α-cristobalite SiO2 (space group P4_32_12), at 2.5 GPa by DFT (PBEsol) → volume 12.8 Å^3/atom; vs lab value: SiO2 (P41212) at ambient pressure: volume = 14.36 Å³/atom (301 K, diffraction)
Ni3Co3Fe2 (space group P4mm), -1.5% uniaxial strain along [110] by PET-OMat-S (machine-learned potential) → volume 10.9 Å^3/atom
B8N7P (space group Cm), +0.8% uniaxial strain along [100] by PET-MAD-S 1.6 (machine-learned potential) → volume 6.6 Å^3/atom
Ge2InGaTe5 (space group R3m) by rev-vdW-DF2 → volume 28.4 Å^3/atom